DFT results

- C10H8N2S2 (P2_1/c, #14), external pressure of 6 GPa: r2SCAN+rVV10 mean atomic volume 8.4 A^3/atom [measured: C10H8N2S2 (P21/c) at ambient pressure: volume 10.94 Å³/atom (153 K, diffraction)]
- Cs2PdF6 (Fm-3m), on the lattice of Fr2PdF6: SCAN+rVV10 calculated band-gap energy 2.98 eV
- FeIr6Cu (P4/mmm, #123): LAK density of states within about 0.2 eV of the Fermi energy 0.876 states/eV per atom, electron spin polarization in an energy window around EF -7.40 %, maximum local spin moment 3.334 μ_B
- La3YSc2O9 (P3m1), on the lattice of La3YLu2O9: HSE CBM effective mass 1.24 m_e
- C40H24S2 (P-1), at 1 GPa: MN12-SX calculated band-gap energy 1.12 eV [measured: C40H24S2 (P-1): optical gap 1.81 eV (film, UV-vis absorption onset)]
- Ru6Al5Si (Cmmm, #65): GGA-PBEsol density of states within about 0.4 eV of the Fermi energy 0.658 states/eV per atom, Voigt–Reuss–Hill shear modulus 119.8 GPa, E_Hill 306.1 GPa, Voigt-Reuss-Hill Poisson ratio ν_VRH 0.278, isotropic aggregate VP 6.892 km s⁻¹, S-wave velocity of the polycrystalline material 3.822 km s⁻¹
- C16H28N2S2Zn (C2, #5): rVV10 formation energy -0.18 eV atom⁻¹
- SrNiPdGaSi (Pma2, #28): GGA-PBEsol formation energy -0.64 eV atom⁻¹